Within PBEsol, tetragonal La2 O5 Pd2 (P42/m) is found to have a lowest ω_opt(Γ) (< 0 if imaginary) of 98.08 1/cm, an orientationally averaged electronic relative permittivity εr,∞ of 7.490 and a static refractive index n(0) averaged over directions of 2.737.
orthorhombic Ag1 Au1 Ca2 Co2 Ge4 (C222) was studied in MS1 (remark: not the ground state), where its magnetic moment per atom equals 0.3 μB per atom.
1T-tin(IV) selenide (P-3m1) ((0001) biaxial strain, ε∥ = +3%, ε⊥ = 0) was studied in r²SCAN+D3(BJ), where its mean nearest-neighbour distance equals 2.748 angstrom, its smallest first-neighbour distance of selenium equals 2.748 angstrom and its maximum first-shell Se–neighbour separation r_max equals 2.748 angstrom.
Experiment gives unstrained TeO3 (R-3c) a band gap of 3.1 eV (reanalysis of a published diffuse reflectance spectrum). TeO3 (R-3c) (+3% uniaxial strain along [0001]) was studied in RS-DDH, where its calculated band-gap energy equals 3.0 eV.
orthorhombic Br4 O4 Sc1 V3 (Fmm2) was studied in rVV10, where its DOS within ~0.4 eV of EF equals 0.513 states/eV per atom, its spin polarization near EF equals 99.98 %, its shear modulus (VRH average) equals 24.11 GPa, its E_Hill equals 61.07 GPa, its highest phonon frequency at q = 0 for the cell used in the calculation equals 626.7 1/cm and its largest atomic spin magnetic moment equals 1.634 μB.
Within r2SCAN, orthorhombic K2 Li1 Na1 Se1 Te1 (I212121) is found to have a highest phonon frequency at q = 0 for the cell used in the calculation of 290.1 1/cm and a mixing energy relative to K2NaLiTe2 and K2NaLiSe2 in the P-4m2 structure of 11.70 meV per atom.
Within PBEsol, rhombohedral Cd6 Se1 Te5 (R3) (remark: without LO-TO splitting) is found to have a highest optical phonon frequency at Γ of 170 1/cm.
C2INO (P-1) (at 4 GPa) was studied in r²SCAN+D3(BJ), where its lowest ω_opt(Γ) (< 0 if imaginary) equals 48.48 1/cm.
monoclinic C1 N2 Nb2 W1 (Pm) was studied in TM, where its calculated band-gap energy equals 0.0 eV.
Within EAM (force field), AgCu8 (I4/mmm) (+2.4% biaxial strain in the (001) plane, other dimensions held) is found to have a lowest ω_opt(Γ) (< 0 if imaginary) of 53.04 1/cm.
Cs2AcLaSe2S2 (P2/m) was studied in HSE06, where its enthalpy of formation equals -2.0 eV atom⁻¹.
Nb2GaP (R-3m) was studied in OFR2, where its volume per atom equals 17 Å^3/atom.